{"formula": "Sn2ScTaO6", "sg": "P4/mmm", "xc": "SevenNet-0 (machine-learned potential)", "V/N [Å³ per atom]": 13.6}
{"formula": "fluorite-type ScH2", "sg": "Fm-3m", "case": "+3% biaxial strain in the (001) plane", "xc": "DFT-PBEsol", "V/N [Å³ per atom]": 9.1, "experiment": "unstrained ScH2 (Fm-3m): volume = 9.12 Å³/atom (diffraction)"}
{"formula": "cubic NbTaK2O6", "sg": "Fm-3m", "xc": "DFT-PBEsol", "V/N [Å³ per atom]": 12.7}
{"formula": "orthorhombic TiO2", "sg": "Pnma", "xc": "GFN1-xTB (tight binding)", "remark": "doubtful: it relaxed to a cell whose proportions differ from the given one's by over 8%", "V/N [Å³ per atom]": 14.8, "experiment": "TiO2 (P42/mnm): volume = 10.41 Å³/atom (diffraction)"}
{"formula": "monoclinic GaFeSr2F9", "sg": "P21", "xc": "PBE+U", "V/N [Å³ per atom]": 14.6}
{"formula": "tetragonal Sn2SrCaO6", "sg": "P4/mmm", "case": "at 6 GPa", "xc": "PW91", "V/N [Å³ per atom]": 13.0}
{"formula": "MgCd2S3", "sg": "P63mc", "case": "+2% biaxial strain in the (10-10) plane", "xc": "DFT (LDA)", "V/N [Å³ per atom]": 24.2}
{"formula": "cubic Cd3P2", "sg": "Pn-3m", "xc": "SevenNet-0 (machine-learned potential)", "V/N [Å³ per atom]": 24.9, "experiment": "volume = 22.25 Å³/atom (diffraction)"}
{"formula": "monoclinic ordered ReS0.25Te1.75", "sg": "Cm", "xc": "optB88-vdW", "V/N [Å³ per atom]": 25.5}
{"formula": "PdNi7", "sg": "P2/m", "case": "-1.5% biaxial strain in the (001) plane", "xc": "DFT-PBEsol", "V/N [Å³ per atom]": 10.8}
{"formula": "monoclinic ordered Cd0.5Hg0.5S", "sg": "Cm", "case": "+0.5% uniaxial strain along [100]", "xc": "DFT (r2SCAN)", "V/N [Å³ per atom]": 25.9}
{"formula": "tetragonal WO2Cl", "sg": "P4/mmm", "case": "+1.6% biaxial strain in the (001) plane", "xc": "PET-OMat-S (machine-learned potential)", "V/N [Å³ per atom]": 19.4}
{"formula": "rhombohedral Zn2CdMgO4", "sg": "R3m", "case": "+1.5% biaxial strain in the (0001) plane", "xc": "DFT-PBE", "V/N [Å³ per atom]": 13.7}
{"formula": "orthorhombic NiPtW2", "sg": "Pmmm", "xc": "PET-OMat-S (machine-learned potential)", "V/N [Å³ per atom]": 14.6}
{"formula": "MnGeO3 ilmenite", "xc": "DFT-PBEsol", "V/N [Å³ per atom]": 10.5, "experiment": "MnGeO3 (Pbca): volume = 12.07 Å³/atom (diffraction)"}
{"formula": "LiAgNiTe2", "sg": "C2/m", "xc": "DFT-PBEsol", "V/N [Å³ per atom]": 24.2}
{"formula": "orthorhombic AlGa3P2Sb2", "sg": "Pmm2", "xc": "PET-OMAD-S (machine-learned potential)", "V/N [Å³ per atom]": 24.1}
{"formula": "orthorhombic HfGeO4", "sg": "Cmmm", "xc": "MACE-MPA-0 (machine-learned potential)", "V/N [Å³ per atom]": 11.2, "experiment": "HfGeO4 (I41/a): volume = 10.34 Å³/atom (diffraction)"}
{"formula": "orthorhombic Al3Ga3P5As", "sg": "Pmm2", "case": "-0.5% uniaxial strain along [100]", "xc": "GFN1-xTB (tight binding)", "V/N [Å³ per atom]": 22.0}
{"formula": "hexagonal diamond Si", "case": "+1.2% uniaxial strain along [1-100]", "xc": "DFT-PBEsol", "V/N [Å³ per atom]": 20.2, "experiment": "unstrained Si (Fd-3m): volume = 20.02 Å³/atom (300 K, diffraction)"}
{"formula": "33R-SiC", "case": "-1.5% uniaxial strain along [11-20]", "xc": "MEAM (force field)", "V/N [Å³ per atom]": 10.3, "experiment": "unstrained SiC (P3m1): volume = 10.33 Å³/atom (diffraction)"}
{"formula": "BVO4", "sg": "I-4", "xc": "vdW-DF", "V/N [Å³ per atom]": 14.1}
{"formula": "monoclinic TiVSi2", "sg": "P21/m", "xc": "MACE-MPA-0 (machine-learned potential)", "V/N [Å³ per atom]": 13.8}
{"formula": "trigonal ErZnKH6", "sg": "P3m1", "xc": "MACE-MPA-0 (machine-learned potential)", "remark": "not the ground state", "V/N [Å³ per atom]": 10.1}